Computed values

compound & space group & system & functional & remark & highest zone-center phonon frequency [cm⁻¹] & expt. \\
\hline
tetragonal scheelite BiVO$_{4}$ & - & - & r2SCAN & without LO-TO splitting & 825 & BiVO4 (C2/c): highest zone-centre phonon 820 cm⁻¹ (powder, symmetric V-O stretching, Raman-active modes only, Raman spectroscopy) \\
GaB$_{4}$P$_{4}$Sb & Imm2, No. 44 & - & PET-OMAD-S (machine-learned potential) & without LO-TO splitting & 728 & - \\
ScGeSe$_{3}$ & Cmc2$_{1}$, No. 36 & +1% biaxial strain in (010), no Poisson relaxation & r²SCAN+rVV10 & without LO-TO splitting & 280 & - \\
SnGeSe$_{4}$ & C2, No. 5 & uniaxially strained by -3% along [100] & PBEsol & without LO-TO splitting & 277 & - \\
Ga4PAs2Sb & R3m & - & PBEsol & without LO-TO splitting & 352 & - \\
Cs$_{2}$HfF$_{6}$ & Fm-3m, No. 225 & - & LDA & without LO-TO splitting & 600 & - \\
Co$_{4}$PtNi & P6/mmm, No. 191 & at p = 3 GPa & PBEsol & without LO-TO splitting & 302 & - \\
SrAu2SiS3Se & P1 & - & PET-MAD-S 1.6 (machine-learned potential) & without LO-TO splitting & 500 & - \\
CuAu$_{2}$Zn & P4mm, No. 99 & - & PET-OMat-S (machine-learned potential) & without LO-TO splitting & 174 & - \\
TiWVC$_{3}$ & P3m1, No. 156 & - & PBEsol & without LO-TO splitting & 687 & - \\
Ga2B2P3Sb & R3m & - & r2SCAN & without LO-TO splitting & 752 & - \\
hexagonal Y$_{2}$O$_{3}$ & P-3m1, No. 164 & - & PBEsol & without LO-TO splitting & 504 & Y2O3 (Ia-3): highest zone-centre phonon 592 cm⁻¹ (powder, Raman) \\
AgGeSb & P6$_{3}$mc, No. 186 & - & LDA & without LO-TO splitting & 152 & - \\
8H-ZnS & - & (11-20)-plane biaxial strain: +1.6% & r2SCAN & without LO-TO splitting & 333 & unstrained ZnS (F-43m): highest zone-centre phonon 277.5 cm⁻¹ (16 K, Raman scattering) \\
VCo & Cmmm, No. 65 & - & SevenNet-l3i5 (machine-learned potential) & doubtful: it relaxed to a cell whose proportions differ from the given one's by over 8%; without LO-TO splitting & 424 & - \\
ilmenite ZnSnO$_{3}$ & - & uniaxially strained by +2.4% along [0001] & rigid-ion Morse (force field) & without LO-TO splitting & 741 & - \\
YScSe$_{2}$O$_{6}$F$_{2}$ & Pm, No. 6 & - & r2SCAN & without LO-TO splitting & 879 & - \\
MgZnSi$_{2}$Sb$_{3}$P & P1, No. 1 & ε = +1.6% along [001], all other strain components zero & PBEsol & without LO-TO splitting & 415 & - \\
BaAgAuSe$_{2}$ & Cmme, No. 67 & - & PBEsol & without LO-TO splitting & 232 & - \\
TiZn2Al & P4/mmm & - & HISS+SOC & without LO-TO splitting & 358 & - \\
BaPdSe$_{2}$O$_{6}$ & C2/c, No. 15 & - & r2SCAN & without LO-TO splitting & 843 & - \\
Ta3Sb & Pm-3n & - & PBEsol & without LO-TO splitting & 219 & - \\
Ag$_{2}$ZnSiO$_{4}$ & Pc, No. 7 & - & HSE06 & without LO-TO splitting & 932 & - \\
Ti$_{3}$ReNi$_{2}$ & P4/mmm, No. 123 & ε = +3% along [100], all other strain components zero & r2SCAN & without LO-TO splitting & 307 & - \\
PNO$_{2}$F$_{6}$ & C2/m, No. 12 & at p = 3 GPa & SevenNet-l3i5+D3(BJ) (machine-learned potential) & without LO-TO splitting & 2418 & - \\
InGaO$_{3}$ & Cmc2$_{1}$, No. 36 & - & r²SCAN+D3(BJ) & without LO-TO splitting & 725 & - \\
HgPbCl$_{6}$ & R-3, No. 148 & fixed HgSnCl$_{6}$ cell & r2SCAN & without LO-TO splitting & 274 & - \\
Li$_{2}$AlIrO$_{4}$ & P2/m, No. 10 & - & PBEsol & without LO-TO splitting & 606 & - \\
K$_{2}$Li$_{2}$SeTe & P4mm, No. 99 & - & HSE06 & without LO-TO splitting & 350 & - \\
Ti$_{2}$Pt$_{2}$S$_{6}$TeSe & Cm, No. 8 & fixed Sn$_{2}$Pt$_{2}$S$_{6}$TeSe cell & r²SCAN+D3(BJ) & without LO-TO splitting & 405 & - \\
CdHg$_{2}$Zn$_{2}$Te$_{5}$ & R3m, No. 160 & fixed MgHg$_{2}$Zn$_{2}$Te$_{5}$ cell & PET-MAD-S 1.6 (machine-learned potential) & without LO-TO splitting & 190 & - \\
AgAuCdSiS$_{4}$ & I-4, No. 82 & - & HSE06 & without LO-TO splitting & 504 & - \\